First-principles data

compound; space group; system; observed; functional; remark; result
InAlPAs; R3m; (0001)-plane biaxial strain: +3%; -; optB88-vdW; -; "strain energy per atom 17.59 meV/atom; average in-plane normal stress (+ tensile, − compressive) 3.569 GPa"
Co2Pd; Immm; (001)-plane biaxial strain: -1.5%; -; GGA-PBEsol; -; mean atomic volume 11.8 Å^3/atom
AlVO4; I-4m2; +1% biaxial strain in the (100) plane; -; PW91; -; "hole conductivity effective mass (directional harmonic mean) 1.991 m0; strain energy per atom 2.070 meV/atom; average in-plane normal stress (+ tensile, − compressive) 3.126 GPa"
PbHgSeTe; R3m; -; -; LDA; -; effective mass of electrons 0.09 m0
CdHg4S5; R3m; -; -; Stillinger-Weber (force field); -; bulk modulus B 67 GPa
K2Te; Fm-3m; at 2 GPa; -; r²SCAN; -; theoretical min. direct gap 2.950 eV
MgBe2P2; P-3m1; -; -; r²SCAN; -; theoretical energy band gap 1.05 eV
Sn5SSe2Te2; Imm2; (100)-plane biaxial strain: +3%; -; GGA-PBE; -; mean atomic volume 31.6 Å^3/atom
K2Si4O9; P-1; uniaxially strained by -2.4% along [100]; -; GGA-PBE; -; theoretical min. direct gap 4.844 eV
Ti; P6/mmm; -; Ti (P63/mmc): volume = 17.64 Å³/atom (diffraction); GGA-PBEsol; -; mean atomic volume 16.5 Å^3/atom
Al2CS; R3m; -; -; GGA-PBEsol; -; hole conductivity effective mass (directional harmonic mean) 0.479 m0
Ru2GeSi; P21; -; -; PET-OMat-S (machine-learned potential); -; mean atomic volume 14.0 Å^3/atom
BiFe2SbO6; Cm; -; -; PET-OMat-S (machine-learned potential); without LO-TO splitting; highest phonon wavenumber at q = 0 (without LO–TO splitting) 686 1/cm
In8P3As2Sb3; Pm; -; -; GGA-PBEsol; -; "cell parameter a 7.559 Å; lattice constant b 8.718 Å; cell parameter along the c axis 7.569 Å; theoretical density 5.386 g/cm^3; average nearest-neighbour interatomic distance 2.613 Å; conventional unit-cell parameter β 109.3 degrees"
La3Ag3Si2Ge; P-6; (0001)-plane biaxial strain: -0.5%; -; r²SCAN; -; mean atomic volume 22.9 Å^3/atom
RuFeCoSi; F-43m; -; a = 5.77 Å (powder X-ray diffraction); LDA; -; "cell parameter a 5.664 Å; theoretical density 8.916 g/cm^3; average nearest-neighbour interatomic distance 2.453 Å"